First-principles data

crystal, symmetry, case, experiment, method, remark, result
Co3PtMn4, Im-3m, -, -, PET-OMat-S (machine-learned potential), without LO-TO splitting, top zone-centre optical mode 300 cm-1
CuAgCaSi₂, "I4̄m2, tetragonal", at 6 gigapascals, -, r2SCAN meta-GGA, -, wavenumber of the lowest-lying optical phonon at the Brillouin zone centre (negative if imaginary) 119.5 cm-1
In3Ga2AlAs6, Pmm2, -, -, r2SCAN+D3(BJ)-ATM, -, calculated band-gap energy 0.67 eV
Ag2HgGeSSe3, Cm, -, -, HSE06 hybrid DFT, -, calculated band-gap energy 0.77 eV
SnPbIn₂K₂, "P4mm, tetragonal", -, -, DFT (PBEsol), -, max. Γ phonon freq. (computed cell) 137.6 cm-1
Ag₂BeGeTe₃Se, "P1, triclinic", (001) in-plane biaxial strain of -1.5%, -, r2SCAN meta-GGA, without LO-TO splitting, top zone-centre optical mode 461 cm-1
ordered Cd₀.₅Zn₀.₅S, "I4̄2d, tetragonal", -, -, BLYP, -, average volume per atom 24.6 Å³/atom
ZnAg₂GeS₄, "Pc, monoclinic", -, "ZnAg2GeS4 (phase not stated): formation enthalpy = -449.2 kJ/mol (298.15 K, from equilibrium with GeS, GeS2 and ZnS, extrapolated from about 500 K, EMF of galvanic cells)", DFT-LDA, doubtful: it includes the strain energy of another functional's geometry, formation energy per atom -0.42 eV per atom
kotulskite (PdTe), -, -2.25% axial strain along [0001] at fixed cross-section, -, v2-sregTM, -, density of states within about 0.2 eV of the Fermi energy 0.516 states/eV per atom; Fermi velocity averaged over the Fermi surface 5.742 10⁵ m/s
Mg₂SiO₄, "I4̄2d, tetragonal", -, "Mg2SiO4 (forsterite): refractive index = 1.67 (at 589 nm, single value for birefringent crystal); Mg2SiO4 (forsterite, Pnma): size of the birefringence = 0.035 (at 589 nm, gamma minus alpha)", DFT (PBEsol), -, average ε∞ 2.853; orientationally averaged refractive index in the long-wavelength limit 1.689; ne − no -0.015
SnWSe₃Te, "P3m1, trigonal", -, -, OFR2, -, density of states within about 0.4 eV of the Fermi energy 0.385 states/eV per atom
Zn₄PbTe₃Se₂, "C2/m, monoclinic", -, -, PBEsol+D3(BJ), doubtful: it includes the strain energy of another functional's geometry, formation energy per atom -0.22 eV per atom
Mg₂SrP₂, "P3̄m1, trigonal", -, -, HSE06 hybrid DFT, -, calculated band-gap energy 2.11 eV
TlAgI₂, "I4/mcm, tetragonal", at 1 gigapascals, TlAgI2 (I4/mcm) at ambient pressure: volume = 33.30 Å³/atom (diffraction), DFT (PBEsol), -, average volume per atom 30.7 Å³/atom
BaTiAs2, P63/mmc, +3.6% biaxial strain in the (0001) plane, -, r2SCAN meta-GGA, doubtful, density of states within about 0.2 eV of the Fermi energy 0.278 states/eV per atom
MoS3, Pbcn, -, -, HSE06 hybrid DFT, doubtful: it relaxed to a cell whose proportions differ from the given one's by over 8%, calculated direct band gap 2.080 eV